| Crystal | Symmetry | Case | Method | Remark | Result | experimental value |
|---|---|---|---|---|---|---|
| ScAgAs2 | P4/nmm | (100) surface, 9.6 Å film | DFT-r2SCAN | - | average nearest-neighbor distance 2.686 angstrom; geometric slab thickness excluding atomic radii 8.148 angstrom; minimum interatomic distance 2.565 angstrom | - |
| PtS | P42/m | - | PET-OMat-S (machine-learned potential) | - | enthalpy of formation -0.40 eV per atom | PtS (cooperite, P42/mmc): formation enthalpy = -81.6 kJ/mol |
| (100) CuNi2Ti surface | Pmmn | t_film = 6.3 Å | DFT-r2SCAN | - | γ_surf 2.06 J/m2 | - |
| 3R beta-CuCNS | - | iron replacing copper, 1/8 substitution | DFT-r2SCAN | - | cell length a 3.794 angstrom; lattice parameter c 16.37 angstrom; average distance from the dopant site to its nearest neighbor 1.906 angstrom; change in cell volume per atom 0.255 % | - |
| BaPtCu | P-6m2 | Ni substituting for Pt, 1 in 8 | DFT-PBEsol | - | density of electronic states g(E) within roughly 0.4 eV on either side of the Fermi level 0.469 states/eV per atom | - |
| Au2Pd5Te | C2/m | copper replacing palladium (next to 8 Pd and 4 Te), 1/20 substitution | DFT-HSE06 | - | density of electronic states g(E) within roughly 0.4 eV on either side of the Fermi level 0.397 states/eV per atom | - |
| CoMn2Ge | F-43m | magnesium replacing germanium, 1/8 substitution | SevenNet-0 (machine-learned potential) | - | ΔE_sub 1.54 eV | - |
| Co4Hf6SiGe5 | Cm | - | DFT-HSE06 | - | V/N 15.7 Å^3/atom | - |
| ThBaP2O8 | C2/c | neutral phosphorus monovacancy, 48-atom supercell, referenced to the pure elements | r²SCAN+D3(BJ)-ATM | doubtful: the cell isn't fully relaxed | formation enthalpy 12.97 eV | - |
| CaB2H8 | P42/m | neutral H interstitial, 44-atom cell | DFT-HSE06 | - | computed largest eigenvalue gap in the neighborhood of the Fermi level 3.734 eV; computed electronic gap between occupied and empty levels 0.000 eV | - |
| TlHgCl3 | Pnma | (001) surface, 13.9 Å film | DFT-r2SCAN | - | computed bandgap 3.28 eV | bulk TlHgCl3 (Pnma): band gap = 2.74 eV (single crystal, 292 K, optical absorption edge) |
| ScSeCl | Pmmn | - | evGW0@r²SCAN | - | computed minimum direct energy gap 3.378 eV | - |
| ZrF4 | Ccce | atomically thin sheet, 1-layer-thick film | AM05 | - | CBM depth below vacuum 4.21 eV | - |
| Ga3RuSc3Ge2 | P31m | tungsten replacing scandium, 1/9 substitution | DFT-HSE06 | - | density of electronic states g(E) within roughly 0.4 eV on either side of the Fermi level 0.204 states/eV per atom | - |
| (100) Cu3Pt2Co2 surface | C2/m | t_film = 10.2 Å | DFT-HSE06 | doubtful: it includes the strain energy of another functional's geometry | γ_surf 1.86 J/m2 | - |
| WNiO4 | P2/c | indium replacing nickel, 1/4 substitution | r²SCAN+rVV10 | not the ground state; doubtful: it includes the strain energy of another functional's geometry | ΔE_sub -0.22 eV | - |
| (001) Sb5Se8 surface | F-43m | t_film = 17.5 Å | DFT-r2SCAN | doubtful: the cells may differ in a second way, such as a distortion that only some of them made, so their differences needn't come from the stated change | vacuum work function 4.70 eV | - |
| Nb2W2Mo | Fmm2 | (110) surface, 5.2 Å film | r²SCAN+SOC | - | vacuum work function 4.01 eV | - |
| (110) In5Y4Sr surface | P4/mmm | t_film = 8.0 Å | DFT-HSE06 | - | computed bandgap 0.00 eV | - |
| (010) WHfMn2O8 surface | Cmmm | t_film = 10.5 Å | DFT-PBEsol | not the ground state | net magnetization 0.67 μB/atom | - |
| LaYRuPd | F-43m | - | HISS | - | density of electronic states g(E) within roughly 0.4 eV on either side of the Fermi level 0.418 states/eV per atom | - |
| Cu3PtSr2Ge4 | C222 | bismuth replacing germanium (site 3 of 3), 1/12 substitution | DFT-HSE06 | - | density of electronic states g(E) within roughly 0.4 eV on either side of the Fermi level 0.340 states/eV per atom | - |
| Bi2HgSrBa | Cmc21 | - | PET-OMat-S+D3(BJ) (machine-learned potential) | - | bulk modulus B_0 29 GPa | - |
| AlB2-type MgB2 | P6/mmm | bismuth replacing magnesium, with 12.5% bismuth | TM | - | density of electronic states g(E) within roughly 0.4 eV on either side of the Fermi level 0.217 states/eV per atom | - |
| (101) Sn4NiIr surface | P4/mmm | t_film = 14.5 Å | r²SCAN+rVV10 | - | density of electronic states g(E) within roughly 0.2 eV on either side of the Fermi level 0.306 states/eV per atom | - |
| CuBSe2 | Pna21 | - | DFT-PBEsol | - | m_e* 0.52 mₑ | - |
| InHg2RbTe4 | I222 | neutral tellurium antisite on the mercury site, 32-atom supercell, referenced to the pure elements | DFT-r2SCAN | doubtful: it includes the strain energy of another functional's geometry | formation enthalpy 1.17 eV | - |
| HfY5N6 | C2/m | - | DFT-PBEsol | - | density of electronic states g(E) within roughly 0.4 eV on either side of the Fermi level 0.126 states/eV per atom | - |
| L12 SnPt3 | - | - | OFR2 | - | density of electronic states g(E) within roughly 0.4 eV on either side of the Fermi level 0.340 states/eV per atom | - |
| PbB2O3F2 | P31m | - | r²SCAN+rVV10 | - | hole effective mass (harmonic mean over directions) 1.716 mₑ | - |
| Zn5MgS3Te3 | P3m1 | neutral zinc antisite on the tellurium site (site 1 of 3), 36-atom supercell, referenced to the pure elements | DFT-r2SCAN | - | formation enthalpy 3.61 eV | - |
| WLa2O6 | P21/c | chlorine replacing oxygen (site 2 of 3), with 4.17% chlorine | DFT-PBEsol | doubtful: differences from other cells or methods may come from unequal k-meshes, smearings or other settings | maximum local spin moment 0.216 Bohr magnetons | - |